DFT results

CaAuAl$_6$ (space group P4/mmm, no. 123)
functional: DFT-HSE06
theoretical band gap: 0.00 eV

CdZn$_4$S$_4$Se (space group I$\bar{4}$m2, no. 119)
functional: DFT-PBEsol
static permittivity: 9.5

LaCuSi (space group I$\bar{4}$m2, no. 119)
functional: MACE-MPA-0 (machine-learned potential)
volume: 21.4 Å³/atom
expt.: LaCuSi (P63/mmc): volume = 21.41 Å³/atom (diffraction)

IrSnTe (space group P21/c), on the lattice of IrSnSe
functional: DFT-PBEsol
lowest optical phonon at the zone centre (negative if imaginary): 67.89 cm⁻¹

LaGe2 (space group I41/amd), on the lattice of LaSi2
functional: DFT-HSE06
lowest optical phonon at the zone centre (negative if imaginary): 67.10 cm⁻¹

Ba$_2$MgSeO$_6$ (space group Fm$\bar{3}$m, no. 225)
functional: DFT-HSE06
remark: doubtful
hole mass (harmonic mean over directions): 1.429 m_e

AgGaSeTe (space group I2$_1$2$_1$2$_1$, no. 24)
functional: DFT-HSE06
lattice constant a: 6.122 Å
lattice constant b: 6.320 Å
lattice constant c: 11.56 Å
density: 5.705 g/cm³
mean distance to the nearest neighbour: 2.557 Å
mean distance from Se to its 4 nearest neighbours: 2.580 Å

K2CuIrH6 (space group P-3m1), +1% biaxial strain in the (0001) plane, other dimensions held
functional: PBEsol+SOC
remark: without LO-TO splitting
top optical phonon: 1940 cm-1